Computed values

When ordered PbS0.5Se0.5 [#11] (uniaxial strain ∥ [001]: -1.2%) is calculated with PBE, the unit-cell parameter a is 10.61 angstrom, the cell length b is 4.341 angstrom, the c is 10.46 angstrom, the density is 7.672 g/cm³, the nearest-neighbor distance averaged over all atoms is 3.023 angstrom and the shortest Pb nearest-neighbour distance is 2.991 angstrom. When YPb2TaO6 [Amm2] (+3% uniaxial strain along [010]) is calculated with PBE0, the calculated band-gap energy is 4.58 eV. We ran PET-OMat-S (machine-learned potential) on Sc2SnHfO6 [#148] (at p = 3 GPa) and found that its cell volume per atom is 14.0 Å3/atom. When Y2Ni3AsCl [#160] is calculated with MACE-MPA-0 (machine-learned potential), the lowest optical-branch frequency at the BZ center (negative for an imaginary mode) is 59.06 cm⁻¹. When ScAlTa2O8 [P2] is calculated with SevenNet-l3i5 (machine-learned potential), the lowest optical-branch frequency at the BZ center (negative for an imaginary mode) is 100.7 cm⁻¹. When AuO2 [#141] is calculated with PBE+D3(BJ), the density of states N(E) averaged over approximately EF ± 0.2 eV is 0.394 states/eV per atom and the relative energy vs. the Cmcm polymorph is 59.25 meV atom⁻¹. When ordered Ge0.375Si0.625 [#6] is calculated with PBE, the cell volume per atom is 21.5 Å3/atom. When NiAs-type VS is calculated with LDA, the cell volume per atom is 12.5 Å3/atom. Experiment gives VS (P63/mmc) a volume of 14.21 Å³/atom (diffraction).